Calculated properties

In experiments on In0.75Ga0.25P (P63mc), the band gap is 1.6 eV (nanostructure, 10 K, photoluminescence assigned to band-to-band emission). When In3GaP4 (space group Cm) is calculated with HSEsol, the calculated band gap is 1.17 eV.
We ran r²SCAN on Ge5Si7 (space group P3m1) and found that its elastic Debye temperature is 496.4 K.